DFT results

DFT (r2SCAN) gives wollastonite-type calcium metagermanate (remark: without LO-TO splitting) a highest-frequency Γ mode without LO–TO splitting of 930 cm-1.

hybrid DFT (HSE06) gives CaPbTe2 (P4/mmm) a calculated Eg^dir of 1.39 eV.

DFT (r2SCAN) predicts that In1 Rb2 Te2 (P2_1/c) has an electronic dielectric permittivity εel (r2SCAN meta-GGA) of 4.85.

As measured, MgAl2O4 (Fd-3m) has a formation enthalpy of -3.404 eV/atom (298 K, NIST-JANAF thermochemical tables). r²SCAN+U gives magnesium aluminate spinel (Fd-3m) a formation energy of -3.34 eV atom⁻¹.

anisotropic Eliashberg theory in r²SCAN predicts that Mo1 P1 Zr1 (P-62m) has a superconducting transition temperature from anisotropic Eliashberg theory in r2SCAN, including any correction for spin-orbit coupling of 0.0 K.

Meep, on r²SCAN+U with the gap of HSE06 predicts that Cd2Mn3O8 (C2/m) has a WGP extinction ratio at 193 nm of 28.6 dB and a TM transmittance of the wire-grid polarizer at 193 nm of 27 %.

DFT (r2SCAN) predicts that F1 Mn1 P1 Ra1 (P4/nmm) has a maximum local magnetic moment of 3.90 μB, a μ_0M_s of 0.00 T and an energy change from FM to the most stable non-FM ordering of -464 meV per magnetic atom.

hybrid DFT (HSE06) gives Ga1 Lu1 O3 (P6_3cm) a calculated bandgap of 4.58 eV.

DD-r²SCANH with spin-orbit coupling gives Se3 Te1 Zn4 (R3m) an energy by which the lowest direct gap exceeds the band gap with the DD-r2SCANH functional of 0.00 eV.

r²SCAN+rVV10 predicts that Ca1 Hg2 Se3 (Imm2) has a net spin moment of 0.00 μB per atom.

DFT (r2SCAN) gives Bi2 Na4 O5 (P-1) a shear modulus of elasticity of 26 GPa and an elastic modulus of 64 GPa.

DFT (r2SCAN) gives Se4 Tl3 V1 (I-43m) an electronic dielectric permittivity εel (r2SCAN meta-GGA) of 8.59.

DFT (r2SCAN) predicts that Zr2Ni2Cu (Immm) has an intermediate-to-maximum principal plasma frequency ratio of 0.66, a flat-surface absorptance averaged over the solar spectrum of 39 %, a visible light transmission (VLT) at 200 nm film thickness of 0.00 %, a −Re(ε)/Im(ε) at a wavelength of 555 nm of 0.04, a reflectance R at λ = 555 nm of 55 % and a 555 nm reflectivity contrast between light polarizations of 9 points.

hybrid DFT (HSE06) predicts that BaAs (P-62m) has a calculated Eg^dir of 1.09 eV.

HSEsol gives Ca2 H4 Pd1 (I4/mmm) a calculated bandgap of 0.61 eV.

DFT (r2SCAN) gives Cu3 Nb1 S1 Te3 (R3m) a lattice thermal conductivity along the a axis at 300 K from the Boltzmann transport equation with r2SCAN of 5.51 W/m·K, a b-axis κl at T = 300 K obtained by solving the BTE with the r²SCAN functional of 5.51 W/m·K, a lattice thermal conductivity along [001] at 300 K obtained by solving the BTE with r2SCAN force constants of 5.48 W/m·K, a r2SCAN BTE mean free path Λ50 at 50% thermal conductivity accumulation at 300 K of 81.4 nm, a κL (avg., isotopically pure, 300 K, r2SCAN-BTE) of 5.63 W/m·K and a fractional four-phonon contribution to the inverse lifetime of heat-carrying phonons at 300 K from Boltzmann transport theory at the r2SCAN level of 10.3 %.